Within optB88-vdW, CoFe [Cmmm] is found to have a calculated band gap of 0.00 eV. In the lab, CoFe (phase not stated) shows a band gap of 0 eV (metallic, no gap).
Mo$_2$S$_2$SeTe [No. 6] was studied in vdW-DF, where its calculated band gap equals 0.38 eV.
HfCoIrSi$_2$ [No. 67] was studied in LDA, where its calculated band gap equals 0.00 eV.
Within LDA, W3MoS8 [Imm2] (-3% uniaxial strain along [100]) is found to have a calculated band gap of 0.77 eV. When Mo0.25W0.75S2 (alloy, P63/mmc) is measured, the optical gap is 1.9 eV (1 layer, reflectance contrast at room temperature).
VOTe [No. 65] (with the lattice vectors of VOSe) was studied in PBEsol, where its calculated band gap equals 0.00 eV.
LuY2O4Cl [P4/mmm] (at 9 GPa) was studied in HSE06@PBE, where its calculated band gap equals 2.76 eV.
layered LiCoO2 [R-3m] (+3% biaxial strain in the (0001) plane) was studied in r2SCAN, where its calculated band gap equals 1.74 eV.
Within PBE, GeTiO$_3$ [No. 221] is found to have a calculated band gap of 1.98 eV.